DFT results

La2PdCuGe2 in P-6m2 / DFT (LDA) / volume 21.3 Å³ per atom
BaSrAl4S4Se4 in C222 / PBEsol+D3 / volume 24.9 Å³ per atom
Al3PAs2 in P3m1, at 6 GPa / DFT (LDA) / volume 20.2 Å³ per atom
Sc2O3 in P-421c / DFT (PBEsol) / volume 14.1 Å³ per atom [expt.: Sc2O3 (Ia-3): volume 11.80 Å³/atom (diffraction)]
Nb3IrRu2 in P4/mmm / vdW-DF2 / volume 17.2 Å³ per atom
ZrSn2Ga in I4/mmm / DFT (LDA) / volume 20.5 Å³ per atom
In6Al2P5As3 in Cm / PET-OMat-S (machine-learned potential) / volume 26.0 Å³ per atom
D03 Mg3Nd / HSE12 / volume 27.5 Å³ per atom [expt.: volume 25.23 Å³/atom (diffraction)]